First-principles data

According to PBE+U, tetragonal PbTiO3 (P4mm) has a hole conductivity effective mass (directional harmonic mean) of 0.571 m₀. According to DFT-PBE, NbP (I41md) has a C44 of 99.18 GPa, an isotropic Poisson ratio (VRH) of 0.263, an aggregate compressional wave velocity V_P of 7.180 km s⁻¹, a transverse elastic wave velocity in the polycrystal of 4.070 km s⁻¹ and a Θ_D (elastic) of 535.0 K. In the lab, it shows a C44 of 109 GPa (tetragonal non-centrosymmetric, single crystal, 77 K, ultrasound pulse-echo). According to PBE+D3, SrCaO₂ (P6̄m2) (+2% uniaxial strain along [1-100]) has a hole conductivity effective mass (directional harmonic mean) of 0.797 m₀, a strain energy per atom of 2.627 meV per atom and a uniaxial stress (tension positive) of 2.690 GPa. At the GLLB-SC level, 2H-CuGaO₂ shows a calculated smallest direct gap of 2.971 eV. Measurements on CuGaO2 (Pna21) find a band gap of 1.47 eV (powder, diffuse reflectance absorption edge). At the DFT (r2SCAN) level, In (Im3̄m) shows a density of electronic states g(E) within roughly 0.2 eV on either side of the Fermi level of 0.441 states/eV per atom, an average Fermi velocity of 15.82 10⁵ m/s, a C11 of 37.22 GPa, a C12 of 42.09 GPa and a C44 of 6.50 GPa. According to DFT (LDA), Y2InN3 (Immm) has a calculated band gap E_g of 1.18 eV. At the rVV10 level, VMoCl₆ (P3̄1m) (-2% biaxial strain in the (10-10) plane) shows an average volume per atom of 22.9 Å3/atom. At the DFT (r2SCAN) level, WVSe₄ (P6̄m2) shows a maximum local spin moment of 1.073 Bohr magnetons.